{"compound": "tetragonal Mo9PtNiCu", "space_group": "P4mm, tetragonal", "system": "W incorporated on the Mo sublattice (W(Mo)) (next to 8 Mo and 4 Ni), 1 in every 36 substituted", "method": "DFT-PBEsol", "D(E) averaged from about 0.4 eV below to about 0.4 eV above E_F [states/eV per atom]": 0.763}
{"compound": "Ta8Rh", "system": "(110) film, about 14 Å thick", "method": "DFT-HSE06", "D(E) averaged from about 0.2 eV below to about 0.2 eV above E_F [states/eV per atom]": 0.697}
{"compound": "MnFe3PdNi", "space_group": "Pm", "system": "Co substituting for Pd, 1 in 6", "method": "DFT-r2SCAN", "D(E) averaged from about 0.4 eV below to about 0.4 eV above E_F [states/eV per atom]": 0.664, "spin polarization near the Fermi level [%]": -60.03}
{"compound": "α-Ta2C", "system": "Al incorporated on the Ta sublattice (Al(Ta)), 1 in every 18 substituted", "method": "DFT-PBEsol", "ΔE_sub [eV]": 1.82}
{"compound": "tetragonal Ti2CoZn", "space_group": "P4/mmm, tetragonal", "method": "DFT-PBEsol", "lowest q = 0 optical phonon frequency ν_opt (minus sign if imaginary) [cm⁻¹]": 120.9}
{"compound": "monoclinic Y5Ge2O12", "space_group": "C2/m, monoclinic", "system": "Zr incorporated on the Y sublattice (Zr(Y)) (site 2 of 3), 1 in every 10 substituted", "method": "mBEEF", "D(E) averaged from about 0.4 eV below to about 0.4 eV above E_F [states/eV per atom]": 0.580}
{"compound": "BaTiO3", "space_group": "C2/m", "system": "(100) surface, 12.9 Å film", "method": "DFT-r2SCAN", "VBM depth below vacuum [eV]": 5.29}
{"compound": "tetragonal CuAl4(1 1 0) slab", "space_group": "I4/mmm, tetragonal", "system": "8.0 Å thin film", "method": "r2SCAN+rVV10", "work function [eV]": 4.50}
{"compound": "tetragonal Ru5Sn7", "space_group": "I4mm, tetragonal", "method": "DFT-r2SCAN", "heat of formation [eV atom⁻¹]": -0.08}
{"compound": "rhombohedral TiZn6", "space_group": "R-3m, rhombohedral", "method": "DFT-PBEsol", "cell volume per atom [Å^3/atom]": 14.9}
{"compound": "tetragonal Ba2SrSnO", "space_group": "P4/mmm, tetragonal", "method": "DFT-HSE06", "computed VBM–CBM gap [eV]": 0.00}
{"compound": "rhombohedral Pd5Sn(10-10) slab", "space_group": "R32, rhombohedral", "system": "6.9 Å thin film", "method": "DFT-r2SCAN", "⟨d_NN⟩ [angstrom]": 2.699, "geometric slab thickness excluding atomic radii [angstrom]": 5.553, "minimum distance between any two atoms [angstrom]": 2.638}
{"compound": "RhCu3", "space_group": "I4/mmm", "system": "Fe substituting for Cu (site 1 of 2), 1 in 24", "method": "DFT-PBEsol", "D(E) averaged from about 0.4 eV below to about 0.4 eV above E_F [states/eV per atom]": 0.801, "spin polarization near the Fermi level [%]": -9.85, "total magnetization of the cell [μB]": 4.868, "largest on-site spin moment [μB]": 3.027}
{"compound": "tetragonal TiCo2Al2", "space_group": "I4/mmm, tetragonal", "system": "Zr incorporated on the Ti sublattice (Zr(Ti)), 1 in every 5 substituted", "method": "DFT-PBEsol", "total magnetization of the cell [μB]": 12.89, "largest on-site spin moment [μB]": 1.337}
{"compound": "α-quartz GeO2", "method": "DFT-PBEsol", "elastic stiffness coefficient c44 [GPa]": 31.72, "Poisson's ratio ν_H in the Hill approximation": 0.231, "longitudinal wave speed c_L in a polycrystal [km s⁻¹]": 4.115, "transverse acoustic velocity v_T in polycrystalline form [km s⁻¹]": 2.435, "Debye characteristic temperature from elastic data [K]": 336.3, "measured": "C44 = 38.6 GPa (single crystal, Brillouin scattering), longitudinal speed of sound = 4.1 km/s (α-quartz, polycrystal), transverse speed of sound = 2.55 km/s (α-quartz, polycrystal); GeO2 (amorphous): Debye temperature = 309 K (low-temperature limit); GeO2 (amorphous, vitreous): Poisson's ratio = 0.19 (77 K)"}
{"compound": "rhombohedral FeCuO3", "space_group": "R-3, rhombohedral", "method": "PET-OMat-S+D3(BJ) (machine-learned potential)", "remark": "not the ground state; without LO-TO splitting", "highest Γ-point phonon frequency [cm⁻¹]": 570}
{"compound": "tetragonal Fr2RbNbTe4(1 0 0) slab", "space_group": "I-42m, tetragonal", "system": "13.8 Å thin film", "method": "PET-MAD-S 1.6 (machine-learned potential)", "remark": "doubtful: the cells may differ in a second way, such as a distortion that only some of them made, so their differences needn't come from the stated change", "E_surf [J/m^2]": 0.15}
{"compound": "orthorhombic ordered Sc4Se2.5S0.5", "space_group": "Immm, orthorhombic", "method": "DFT-PBEsol", "heat of formation [eV atom⁻¹]": -1.45}
{"compound": "monoclinic BaScAuSe3(0 1 0) slab", "space_group": "P21/m, monoclinic", "system": "6.1 Å thin film", "method": "DFT-HSE06", "computed direct gap E_g,dir [eV]": 1.839}
{"compound": "orthorhombic Cs2Se(0 1 0) slab", "space_group": "Fdd2, orthorhombic", "system": "19.2 Å thin film", "method": "HISS", "VBM depth below vacuum [eV]": 3.20}
{"compound": "rhombohedral K2SrSnCl6", "space_group": "R3, rhombohedral", "system": "Na incorporated on the K sublattice (Na(K)) (site 2 of 2), 1 in every 6 substituted", "method": "DFT (LDA)", "remark": "doubtful: it includes the strain energy of another functional's geometry", "ΔE_sub [eV]": 0.45}
{"compound": "tetragonal Ag4In", "space_group": "I4/m, tetragonal", "method": "DFT-HSE06", "heat of formation [eV atom⁻¹]": -0.06}
{"compound": "Mg2ZnO3", "system": "(001) slab, ~13 Å slab cut parallel to {100} of the cubic parent structure, with Cd occupying the outermost Zn sites", "method": "HSE12s", "computed VBM–CBM gap [eV]": 1.70}
{"compound": "monoclinic AsP3", "space_group": "Pm, monoclinic", "system": "two-dimensional structure, thickness of 2 layers", "method": "HSE12", "remark": "doubtful", "VBM depth below vacuum [eV]": 5.92}
{"compound": "orthorhombic HfTi2Se(1 1 0) slab", "space_group": "Cmcm, orthorhombic", "system": "9.9 Å thin film", "method": "MS-PBEl", "computed VBM–CBM gap [eV]": 0.00}
{"compound": "SrYSe2F", "space_group": "P4/nmm", "method": "DFT-PBEsol", "B_0 [GPa]": 58}
{"compound": "orthorhombic ordered InP0.4Sb0.6(0 1 0) slab", "space_group": "Immm, orthorhombic", "system": "5.8 Å thin film", "method": "DFT-PBEsol", "D(E) averaged from about 0.2 eV below to about 0.2 eV above E_F [states/eV per atom]": 0.562}
{"compound": "rhombohedral Na4AgCl5(11-20) slab", "space_group": "R-3m, rhombohedral", "system": "5.9 Å thin film", "method": "HSE12", "electron affinity χ [eV]": 1.84}
{"compound": "GdPdTl", "space_group": "P-62m", "system": "(10-10) surface, 20.0 Å film", "method": "DFT-r2SCAN", "net magnetic moment μ [μ_B/atom]": 2.49}
{"compound": "orthorhombic Ca2YAu3", "space_group": "Cmmm, orthorhombic", "system": "neutral Au-on-Y antisite (Au(Y)), 24-atom supercell, referenced to the pure elements", "method": "r2SCAN+SOC", "remark": "doubtful: it includes the strain energy of another functional's geometry", "energy of formation [eV]": 0.73}
{"compound": "tetragonal CrAl8", "space_group": "I4/mmm, tetragonal", "system": "neutral H in an interstitial position (H(i)), 27 atoms per supercell", "method": "DFT-HSE06", "D(E) averaged from about 0.4 eV below to about 0.4 eV above E_F [states/eV per atom]": 0.348, "spin polarization near the Fermi level [%]": 4.88, "total magnetization of the cell [μB]": 11.61, "largest on-site spin moment [μB]": 3.636}
{"compound": "tetragonal TiTa2NbC4(1 0 0) slab", "space_group": "I-4m2, tetragonal", "system": "8.8 Å thin film", "method": "DFT-r2SCAN", "D(E) averaged from about 0.2 eV below to about 0.2 eV above E_F [states/eV per atom]": 0.270}